First-principles data

TaMoB2 [Amm2] | a learned potential, Reuss's bound at 300 K, on a structure that the potential relaxed and DFT didn't | Reuss-averaged bulk modulus B_R at room temperature (ML potential): 299.0 GPa
Ta-Pt compound TaPt3 [#59] | a learned potential, Reuss's bound at 300 K, on a structure that the potential relaxed and DFT didn't | Reuss-averaged bulk modulus B_R at room temperature (ML potential): 280.4 GPa
ZnAl2O4 spinel [#227] | a learned potential, Reuss's bound at 300 K, on a structure that the potential relaxed and DFT didn't | Reuss-averaged bulk modulus B_R at room temperature (ML potential): 212.0 GPa; vs observed: bulk modulus = 201.7 GPa (normal spinel, high-pressure powder X-ray diffraction)